When orthorhombic Pb3Si3Sn2 (space group Cmm2) (ε_biax = +1% in the (001) plane, all other strains zero) is calculated with r2SCAN, the computed E_gap is 0.00 eV.
We ran AFQMC on alpha-C3Mg2 and found that its cohesive energy is 5.061 eV atom⁻¹.
When monoclinic GaMgSe2Te2Tl (space group C2) (applied [001]–[010] shear of +4.5%) is calculated with PBEsol, the E_strained − E_unstrained is 3.400 meV/atom and the shear stress component is 0.816 GPa.
We ran N12 on BeOsGe (space group I4mm) and found that its volume per atom is 11.9 Å³/atom.
We ran r2SCAN on orthorhombic AgBiNa2 (space group Cmcm) and found that its compression modulus is 24 GPa.
When orthorhombic Ge2Si2Ti3W (space group Pmmm) is calculated with MACE-MPA-0 (machine-learned potential) (remark: without LO-TO splitting), the highest-frequency Γ mode without LO–TO splitting is 328 cm⁻¹.
When tetragonal CaMgO8W2 (space group I-4) is calculated with PBEsol, the εs is 18.8.
We ran LDA on tetragonal GePt2 (space group I4/mmm) and found that its volume per atom is 16.1 Å³/atom.
We ran OFR2 on cubic Mo3Ni (space group Pm-3n) and found that its D(E) averaged from about 0.4 eV below to about 0.4 eV above EF is 1.074 states/eV per atom.
We ran rVV10 on trigonal SSeTe2Zr2 (space group P3m1) and found that its volume per atom is 27.9 Å³/atom.
When cubic F6TaTl (space group Fm-3m) is calculated with LDA, the computed smallest valence-to-conduction band gap at the same k-point is 4.686 eV.
We ran CHGNet 0.3.0 (machine-learned potential) on trigonal BaMnO6W (space group P312) (+2% strain applied along the [11-20] axis) and found that its E_strained − E_unstrained is 1.602 meV/atom and its uniaxial tensile stress (negative in compression) is 1.762 GPa.
We ran r2SCAN on trigonal Al5As6In (space group P3m1) and found that its computed smallest valence-to-conduction band gap at the same k-point is 1.614 eV.
We ran MACE-MPA-0 (machine-learned potential) on monoclinic AuY2Zn (space group Pm) (remark: doubtful) and found that its Voigt–Reuss–Hill shear modulus is 16.99 GPa, its aggregate Young's modulus Y (VRH) is 46.61 GPa, its Poisson's ratio (Voigt–Reuss–Hill average) is 0.372, its polycrystalline longitudinal sound velocity is 3.314 km/s, its aggregate shear-wave velocity VS is 1.496 km/s and its elastic-constant Debye temperature TD is 173.9 K.
When ZnSeF (space group C2) (+0.8% biaxial strain in the (001) plane) is calculated with PBEsol, the volume per atom is 21.1 Å³/atom.
When orthorhombic RhTa5 (space group Cmmm) is calculated with r2SCAN, the D(E) averaged from about 0.2 eV below to about 0.2 eV above EF is 0.713 states/eV per atom, the direction-averaged Drude plasma frequency is 5.507 eV and the mean ρ0 × λ over crystal directions is 9.580 10⁻¹⁶ Ω m².
We ran HSE06 on tetragonal BaCuFeO5Y (space group P4mm) (remark: not the ground state; doubtful) and found that its computed E_gap is 1.08 eV.
When orthorhombic Mg3O2S2Zn (space group Pmm2) is calculated with HSE06, the highest Γ-point phonon frequency of the simulation cell is 605.6 cm⁻¹.
We ran r2SCAN on orthorhombic CNTi2Zr2 (space group Cmmm) and found that its volume per atom is 14.6 Å³/atom.
When cubic TiW3 (space group Fm-3m) is calculated with HSE06, the D(E) averaged from about 0.2 eV below to about 0.2 eV above EF is 0.641 states/eV per atom and the ⟨vF⟩ is 7.182 10⁵ m/s.
When cubic Au3In (space group Pm-3m) is calculated with optB86b-vdW, the lowest optical-branch frequency at the BZ center (negative for an imaginary mode) is 51.04 cm⁻¹.
We ran PBEsol on GaAl2N3 (space group I4/mmm) (-2.4% biaxial strain in the (001) plane) and found that its computed E_gap is 2.49 eV. When GaAl2N3 (alloy, P63mc) is measured, the band gap is 4.87 eV (film, optical transmittance and reflectance).
We ran PBEsol on hexagonal GaHf2N (space group P6_3/mmc) (remark: without LO-TO splitting) and found that its highest-frequency Γ mode without LO–TO splitting is 549 cm⁻¹.
When monoclinic Al2P4Sr3 (space group C2/c) is calculated with PBEsol (remark: doubtful), the εs is 16.7.